Benchmark for DyPo (Fm-3m)

Volume. Calculations give 30.79 Å³/atom with r2SCAN+rVV10. Experiment gives 29.99 Å³/atom (diffraction).